MgCd2ZnSe4 in P1; PET-OMat-S (machine-learned potential); polycrystalline shear wave velocity: 1.954 km s⁻¹; Θ_D (elastic): 215.9 K
hexagonal ZnS; DFT (PBEsol); cell volume per atom: 19 Å³ per atom; vs experimental value: volume 19.81 Å³/atom (diffraction)